Computed values

chalcopyrite cadmium germanium phosphide by SCAN -> theoretical bandgap energy 1.1 eV; vs experiment: band gap = 1.8 eV
In5GaSe6, sheet, +3% biaxial strain in its plane by HSE06 hybrid DFT -> theoretical bandgap energy 2.0 eV
Ge5Si7 [Cm], -1% biaxial strain in the (001) plane by HSE06@PBE -> theoretical bandgap energy 1.0 eV
Ti2NbC2N [I4mm] by SCAN -> theoretical bandgap energy 0.0 eV
CdHgAsCl [P3m1], at 0.5 GPa by r2SCAN meta-GGA -> theoretical bandgap energy 0.0 eV
aluminum antimonide [Cmcm], -1.5% uniaxial strain along [010] by r²SCAN+D3(BJ)+SOC -> theoretical bandgap energy 0.0 eV; vs experiment: unstrained AlSb (phase not stated): band gap = 1.6 eV (indirect, approximate absorption edge, optical absorption)
tin(IV) sulfide [Fd-3m], +0.5% biaxial strain in the (001) plane by HSE06@PBE -> theoretical bandgap energy 2.0 eV; vs experiment: unstrained SnS2 (P-3m1): band gap = 2.14 eV (300 K, optical absorption)
Ge2As2STe4 [Cm], on the lattice of Ge2Sb2STe4 by DFT (PBEsol) (remark: doubtful: the gap is so narrow that the bands may be crossed or inverted) -> theoretical bandgap energy 0.1 eV
PZT 50/50 [P4/mmm] by DFT (PBEsol) -> theoretical bandgap energy 1.6 eV
zinc-blende SiGe [F-43m], +2.4% biaxial strain in the (110) plane by DFT (PBE) -> theoretical bandgap energy 0.3 eV; vs experiment: Si0.5Ge0.5 (alloy, amorphous): optical gap = 1.45 eV (film, hydrogenated a-Si,Ge:H, about 50 at.% Ge, glow discharge, Tauc plot)
YScB2O6 [R-3], +3% biaxial strain in the (0001) plane by HSE03 -> theoretical bandgap energy 6.0 eV
Sc4Al3N7 [R-3m], -4.5% biaxial strain in the (0001) plane, other dimensions held by DFT (PBEsol) -> theoretical bandgap energy 0.2 eV